Benchmark for C10H8N2O4 (P21)

Volume. Experiment gives 9.71 Å³/atom (120 K, diffraction). Calculations give 9.27 Å³/atom with r²SCAN+rVV10.